DFT results

Calculations on Cd5HgSe3Te3 in P3m1 with SevenNet-l3i5 (machine-learned potential) yield a bulk modulus of 37 GPa.
With DFT-PBEsol, we obtain for Mo₃W₄ in I4/mmm, no. 139 (uniaxial strain ε = -1% along [110]) (remark: doubtful) a density of states within about 0.2 eV of the Fermi level of 0.487 states/eV per atom.
With B3LYP, we obtain for C₄H₇BrClNS₂ in Cc, no. 9 (0.5 GPa) a calculated band gap of 3.89 eV.
Calculations on RhSeSO8 in Cm with rev-vdW-DF2 yield a reflectance at 589 nm of 15.15 %, a refractive index at 589 nm of 2.245, an extinction coefficient at 589 nm of 0.231, a refractive index at 193 nm of 1.455 and an extinction coefficient at 193 nm of 0.724.
Calculations on Ag₄Pd₇ in C2/m, no. 12 with SevenNet-l3i5 (machine-learned potential) yield a bulk modulus of 138 GPa.
Calculations on Nb₃Se₇Te₃Ti₂ in P3m1, no. 156 with DFT-HSE06 yield a density of states within about 0.4 eV of the Fermi level of 0.375 states/eV per atom.
Calculations on NpGa3 in P4/mmm (+2.25% uniaxial strain along [110]) with DFT (LDA) (remark: not the ground state) yield a density of states within about 0.4 eV of the Fermi level of 1.845 states/eV per atom and a largest spin moment on one atom of 3.308 μB. When unstrained NpGa3 (Pm-3m) is measured, the ordered moment is 1.5 μB (for Np, Mössbauer spectroscopy).
With DFT-PBEsol, we obtain for Hf₄RhZr in P4/mmm, no. 123 (uniaxial strain ε = +0.5% along [001]) a calculated band gap of 0.00 eV.
Calculations on Al₂Ir₃Ta in P4/mmm, no. 123 with PET-MAD-S 1.6 (machine-learned potential) yield a shear modulus (Hill average) of 124.0 GPa, a Young's modulus (Hill average) of 313.5 GPa, an elastic constant C11 of 411.4 GPa, an elastic constant C12 of 107.4 GPa, an elastic constant C13 of 150.8 GPa and an elastic constant C33 of 349.9 GPa.
With DFT-PBEsol, we obtain for CoGa₅LaNi in C2/m, no. 12 a volume of 16.5 Å³/atom.
Calculations on NaFeBi2O6 in R3 with PET-OMat-S (machine-learned potential) yield an elastic constant C44 of 49.14 GPa, a Poisson's ratio (Hill average) of 0.296, a longitudinal speed of sound in a polycrystal of 4.773 km/s, a transverse speed of sound in a polycrystal of 2.569 km/s and an elastic Debye temperature of 353.8 K.
Calculations on cesium bismuth telluride in C2/m, no. 12 (+2% (100) biaxial strain) with DFT-HSE06 yield a lattice constant a of 52.04 Å, a lattice constant b of 4.496 Å, a lattice constant c of 14.98 Å, a density of 6.715 g/cm³, a mean distance to the nearest neighbour of 3.117 Å and a shortest distance from Bi to its first shell of neighbours of 2.957 Å. As measured, CsBi4Te6 (C2/m) has a = 51.92, b = 4.402, c = 14.512 Å (single crystal, 293 K, single-crystal X-ray diffraction, on the paper's own axes). As measured, unstrained CsBi4Te6 (C2/m) has a density of 7.088 g/cm³ (single crystal, 293 K, X-ray density, single-crystal X-ray diffraction).
Calculations on La2Zr2S7 in Fd-3m with DFT-r2SCAN yield a formation energy of -2.08 eV/atom.
Calculations on Mg3La2LuN3O3 in C2/m with DFT-r2SCAN yield an electron effective mass of 0.35 m_e.
With DFT-HSE06, we obtain for AgCs₂F₆Sb in Fm3̄m, no. 225 a density of 4.959 g/cm³, a mean distance to the nearest neighbour of 2.443 Å, a lattice constant a of 9.346 Å and a mean distance from the Ag site to its 6 nearest neighbours of 2.483 Å.
Calculations on Hf2FeIr3 in Cmmm with r2SCAN+rVV10 yield a density of states within about 0.2 eV of the Fermi level of 0.465 states/eV per atom, a spin polarisation near the Fermi level of -41.33 % and a largest spin moment on one atom of 2.933 μB.
Calculations on Pb₄Sc₅ in C2/m, no. 12 with r2SCAN+SOC yield a volume of 24.2 Å³/atom.
Calculations on Sc5BiSe4 in Immm (+1% biaxial strain in the (001) plane, other dimensions held) with optB88-vdW yield a density of states within about 0.2 eV of the Fermi level of 0.608 states/eV per atom.
With DFT-PBEsol, we obtain for hcp Ni in P63/mmc (remark: doubtful) a mean Fermi velocity of 1.919 10⁵ m/s.
With DFT-r2SCAN, we obtain for RuTi₄ in I4/m, no. 87 a formation energy of -0.35 eV/atom.
With DFT-PBEsol, we obtain for H₂PbSr₃ in Cmcm, no. 63 (remark: doubtful: the gap is so narrow that the bands may be crossed or inverted) a calculated smallest direct gap of 0.054 eV.
With MACE-MPA-0 (machine-learned potential), we obtain for AgGePd₂ in P4/mmm, no. 123 a bulk modulus of 123 GPa.
Calculations on SiSn in I4̄, no. 82 with M05-2X yield a calculated smallest direct gap of 3.345 eV.
Calculations on tantalum disulfide in R3̄m, no. 166 with r2SCAN+D3(BJ) yield a volume of 19.6 Å³/atom. When TaS2 (Fmm2) is measured, the volume is 35.06 Å³/atom (diffraction).